According to vdW-DF, a two-dimensional structure of S3 Se1 W2 (Pm, monoclinic) (thickness 1 layer) has a calculated smallest direct gap of 1.619 eV.
At the DFT-PBEsol level, the (010) surface of thenardite (disodium sulfate) (7.3 Å thick film) shows a calculated smallest direct gap of 4.310 eV.
According to revPBE+D3, the (10-10) hexagonal zinc monosulfide surface (9.7 Å thick film) has a calculated smallest direct gap of 2.651 eV. Experiment gives bulk ZnS (2H, P63mc) a band gap of 3.91 eV (2 K, gap at Gamma).
According to HSE06@PBE, the (010) Al1 Ga1 N1 P1 surface (Cm, monoclinic) (7.0 Å thick film) has a calculated smallest direct gap of 1.809 eV.
According to HSEsol, the (110) B2 caesium hydride surface (10.9 Å thick film) has a calculated smallest direct gap of 3.480 eV. Experiment gives CsH (Fm-3m) a band gap of 4.4 eV (at zero pressure).
At the DFT-PBE level, the (010) surface of Ta2AsP (Imm2) (3.4 Å film) (remark: doubtful: the gap is so narrow that the bands may be crossed or inverted) shows a calculated smallest direct gap of 0.067 eV.
According to HSE06@PBE, a two-dimensional structure of Mo2 S3 Se3 W1 (Cm, monoclinic) (2-layer slab) has a calculated smallest direct gap of 2.073 eV.
At the DFT-PBEsol level, the (111) surface of diamond cubic Si (Fd-3m) (9.5 Å film, hydrogen-capped) shows a calculated smallest direct gap of 1.690 eV. Experimentally, bulk Si (Fd-3m) has a smallest direct gap of 3.3 eV (298 K).
At the PBE0@PBE level, a two-dimensional structure of Ga1 In1 Se2 (R3m, rhombohedral) (4-layer slab) shows a calculated smallest direct gap of 1.743 eV.
According to HSEsol, the (10-10) NiAs-type magnesium telluride surface (P63/mmc, hexagonal) (7.3 Å thick film) has a calculated smallest direct gap of 2.559 eV. Experiment gives bulk MgTe (F-43m) a band gap of 3.6 eV.
According to PBE+D3(BJ), Se1 Te1 W1 (P-3m1, trigonal) has a calculated smallest direct gap of 1.371 eV.
At the HSE06@PBE level, the (100) monoclinic gallium sesquioxide surface (11.9 Å thick film) shows a calculated smallest direct gap of 3.994 eV. Measurements on bulk Ga2O3 (β, C2/m) find a smallest direct gap of 4.9 eV (ARPES).
According to HSE06@PBE, the (100) gallium(III) phosphate surface (I-4, tetragonal) (4.9 Å thick film) has a calculated smallest direct gap of 4.906 eV. Experimentally, bulk GaPO4 (P3121) has a band gap of 7.1 eV.
According to HSE06@PBE, a sheet of BiSbSTe2 (R3m) (2 layers) has a calculated smallest direct gap of 0.850 eV.
At the GLLB-SC level, a two-dimensional structure of Ge2 Se1 Te1 (P21/m, monoclinic) (2-layer slab) (remark: doubtful: the cells may differ in a second way, such as a distortion that only some of them made, so their differences needn't come from the stated change) shows a calculated smallest direct gap of 0.797 eV.
At the PBEsol+D3(BJ) level, a sheet of Bi2Te3 (R-3m) (2 layers) shows a calculated smallest direct gap of 0.640 eV. As measured, bulk Bi2Te3 (R-3m) has a smallest direct gap of 0.18 eV.
At the HSE06@PBE level, Cd2 S1 Te2 Zn1 (P3m1, trigonal) shows a calculated smallest direct gap of 1.019 eV.
At the HSE06@PBE level, the (11-20) Cd1 Se2 Zn1 surface (R3m, rhombohedral) (8.3 Å thick film) shows a calculated smallest direct gap of 2.473 eV. Measurements on bulk Cd1 Se2 Zn1 (alloy, F-43m) find a band gap of 2.1 eV (experimental value quoted from Adachi's 2009 compilation).
At the HSE06@PBE level, the (110) Br1 I1 Rb2 surface (P4/mmm, tetragonal) (17.7 Å thick film) shows a calculated smallest direct gap of 5.014 eV.
According to non-SCC DFTB+LJ (tight binding), a sheet of 3R-MoS2 (R3m) (3 layers) has a calculated smallest direct gap of 2.198 eV.
At the DFT-PBEsol level, the (100) Hg5 S2 Se2 Te1 surface (Imm2, orthorhombic) (8.7 Å thick film) shows a calculated smallest direct gap of 0.417 eV.
At the DFT-PBE level, the (11-20) surface of AsP (R3m) (21.8 Å film) (remark: doubtful: the gap is so narrow that the bands may be crossed or inverted) shows a calculated smallest direct gap of 0.247 eV. Experiment gives bulk AsP (alloy, Cmce) a band gap of 0.23 eV (FTIR absorption).
At the revTPSS level, the (100) Nb1 O5 Ta1 surface (Pmn21, orthorhombic) (7.7 Å thick film) shows a calculated smallest direct gap of 3.027 eV.
According to r²SCAN+D3(BJ), wurtzite cadmium(II) selenide has a calculated smallest direct gap of 1.145 eV. Experiment gives it a band gap of 1.7 eV (300 K).
According to HSE06@PBE, the (11-20) wurtzite SiGe surface (H-passivated thin film, t = 7.9 Å) has a calculated smallest direct gap of 2.848 eV.
At the HSE06@PBE level, the (010) surface of NaLiS2 (C2/m) (4.6 Å film) shows a calculated smallest direct gap of 3.222 eV.
According to PBE0@PBE, Al6 As1 P2 Sb3 (Cm, monoclinic) has a calculated smallest direct gap of 1.759 eV.
According to MS2, 1T-hafnium(IV) sulfide has a calculated smallest direct gap of 2.016 eV.
According to HSEsol, the (11-20) zinc tin diarsenide surface (P3m1, trigonal) (8.4 Å thick film) has a calculated smallest direct gap of 1.013 eV. Experimentally, bulk ZnSnAs2 (I-42d) has a band gap of 0.75 eV.
According to DFT-r2SCAN, the (001) surface of TiO2 (Pnma) (4.5 Å film) has a calculated smallest direct gap of 2.624 eV. When bulk TiO2 (anatase, I41/amd) is measured, the smallest direct gap is 3.5 eV.
According to DFT-r2SCAN, the (11-20) lithium metaantimonate surface (R-3, rhombohedral) (10.4 Å thick film) has a calculated smallest direct gap of 2.845 eV.
At the HSE06@PBE level, the (0001) Al1 Ga1 O3 surface (R-3, rhombohedral) (17.9 Å thick film) shows a calculated smallest direct gap of 5.304 eV. Experiment gives Al1 Ga1 O3 (alloy, R-3c) a band gap of 6.45 eV (film, XPS energy-loss onset).